Computed values

revTPSS run on Ba2GaSe4 [P21/c] finished: formation enthalpy = -1.54 eV/atom
rev-vdW-DF2 run on KAl3(SO4)2(OH)6 [R-3m] finished: bulk modulus = 65 GPa
G0W0@r2SCAN run on Pb4Ga4GeS12 [P-42_1c], r2SCAN-optimized structure finished: calculated Eg (direct) = 3.59 eV; vs experiment: band gap 2.35 eV (optical spectrum)
DFT-r2SCAN run on bismuth copper oxyselenide [P4/nmm] finished: C33 = 106 GPa, C44 = 25.7 GPa, C66 = 44.0 GPa